1. AgPt4Y [F-43m]: r²SCAN theoretical density 15.23 g/cm3, mean NN distance 2.807 Å, cell length a 7.526 Å, average distance from the Y site to its 16 nearest neighbors 3.155 Å
2. Al2CdSeTe3 [P1]: r2SCAN+D4 (remark: doubtful: it includes the strain energy of another functional's geometry) ΔEf -0.65 eV atom⁻¹
3. Au3CdRh2Zn6 [I4mm]: r2SCAN+SOC electronic density of states near the Fermi level (within about 0.4 eV) 0.257 states/eV per atom, alloy formation enthalpy from the P4/mmm parent compounds RhAu2Zn3 and RhCd2Zn3 -12.54 meV atom⁻¹
4. V2MoO8 [Cmm2], -1% uniaxial strain along [001]: r²SCAN energy relative to the unstrained structure 0.175 meV atom⁻¹, uniaxial normal stress (compression negative) -0.443 GPa
5. HSi [R-3m]: PBEsol on HSE06 bands + spin-orbit coupling direction-averaged μe at 300 K 142.4 cm² V⁻¹ s⁻¹, electron mobility in the ab plane at 300 K 199.2 cm² V⁻¹ s⁻¹, μn (∥ c, T = 300 K) 28.68 cm² V⁻¹ s⁻¹, hole mobility μh at 300 K (averaged over directions) 128.7 cm² V⁻¹ s⁻¹, μh (⊥ c, 300 K) 192.8 cm² V⁻¹ s⁻¹, μh,c (300 K) 0.266 cm² V⁻¹ s⁻¹
6. MgScTa [P3m1]: r²SCAN (remark: without LO-TO splitting) highest-frequency Γ mode without LO–TO splitting 265 cm^-1
7. AuF6K [R-3m]: HSE06 theoretical energy gap 4.60 eV
8. A15 Nb3Pt: vdW-DF-cx electronic density of states near the Fermi level (within about 0.4 eV) 1.100 states/eV per atom
9. CaCuLaNi [Amm2], uniaxial strain ∥ [001]: -3%: r²SCAN (remark: without LO-TO splitting) highest-frequency Γ mode without LO–TO splitting 180 cm^-1
10. GeO4Si [Cc]: r²SCAN longest Si bond length in the first coordination shell 1.623 Å
11. CdF6He2Sn [Fm-3m]: r²SCAN (remark: without LO-TO splitting) highest-frequency Γ mode without LO–TO splitting 637 cm^-1
12. ferroelectric LiNbO3 [R3c], at 3 GPa: BLYP theoretical lowest direct band-gap energy E_dir 3.600 eV [measured: LiNbO3 (R3c) at ambient pressure: smallest direct gap 4.3 eV (single crystal, 298 K, direct transition)]
13. MoPtTi2 [Fm-3m]: LAK electronic density of states near the Fermi level (within about 0.2 eV) 0.309 states/eV per atom, avg. Fermi velocity vF 3.296 10⁵ m/s
14. rock-salt SbSn: PBEsol ΔEf -0.03 eV atom⁻¹
15. Au2InSb [Pm], +1.5% strain along [010], no Poisson relaxation: vdW-DF3-opt1 electronic density of states near the Fermi level (within about 0.2 eV) 0.407 states/eV per atom, avg. Fermi velocity vF 8.905 10⁵ m/s
16. Al3In5P8 [R3m]: PET-MAD-S 1.6 (machine-learned potential) minimum optical phonon frequency ω_min at the Γ point (imaginary modes negative) 31.36 cm^-1, average lattice thermal conductivity at 300 K 26.75 W/(m·K), lattice thermal conductivity perpendicular to the c axis at 300 K 32.58 W/(m·K), lattice thermal conductivity κL along c at 300 K 15.09 W/(m·K), directionally averaged lattice thermal conductivity at 300 K without isotope scattering 26.84 W/(m·K)
17. In8As7Sb [P-4m2]: r²SCAN cell length a 8.728 Å, c 6.158 Å, theoretical density 5.538 g/cm3, mean NN distance 2.656 Å
18. InN3Sc2 [P2/m]: PBEsol atomic volume 11.7 Å^3/atom
19. LaSc3O6 [R-3]: PBEsol (remark: doubtful) harmonic mean of the directional hole effective masses 2.095 m0
20. AsNb2P3Ta2 [Pmm2]: r²SCAN atomic volume 16.2 Å^3/atom
21. Ag2GaY2 [Cmmm]: HSEsol minimum optical phonon frequency ω_min at the Γ point (imaginary modes negative) 63.89 cm^-1
22. Cu3PY [I4mm]: PET-OMAD-S (machine-learned potential) minimum optical phonon frequency ω_min at the Γ point (imaginary modes negative) 133.5 cm^-1
23. HgGa2PbBr4 [C2/m]: PBEsol theoretical energy gap 0.89 eV
24. Ga2Al2N3P [P3m1], +0.8% uniaxial strain along [1-100]: HISS theoretical energy gap 0.00 eV
25. spinel MgO4Ti2: PET-OMat-S (machine-learned potential) minimum optical phonon frequency ω_min at the Γ point (imaginary modes negative) 162.0 cm^-1
26. AlAsInP [P-4m2]: PBEsol bulk modulus B0 70 GPa
27. Ca2Cd3Se4Te [Cm], +1.5% uniaxial strain along [100]: MS-PBEl theoretical lowest direct band-gap energy E_dir 1.456 eV
28. B2Fe3Pd [Fmm2]: r²SCAN electronic density of states near the Fermi level (within about 0.2 eV) 0.380 states/eV per atom, spin polarisation near the Fermi level -48.30 %, maximum spin magnetic moment on a single atom 2.754 μ_B
29. BTe [Fmm2]: PBEsol+D3(BJ) atomic volume 19.9 Å^3/atom
30. BrF2Rb [R-3m], with the lattice vectors of KBrF2: DD-RSH-CAM (remark: doubtful: a control may not isolate what it is meant to, or may not be quite as described) theoretical energy gap 7.63 eV
31. orthorhombic BaSi2 [Pnma]: r²SCAN ΔEf -0.46 eV atom⁻¹ [measured: formation enthalpy -140 kJ/mol (powder, Knudsen effusion vapour pressures)]
32. AsPt [P-3m1]: PBEsol basal-plane resistivity scaling figure of merit (ρ0λ) 9.409 10⁻¹⁶ Ω m², ρλ along the c-axis 15.21 10⁻¹⁶ Ω m²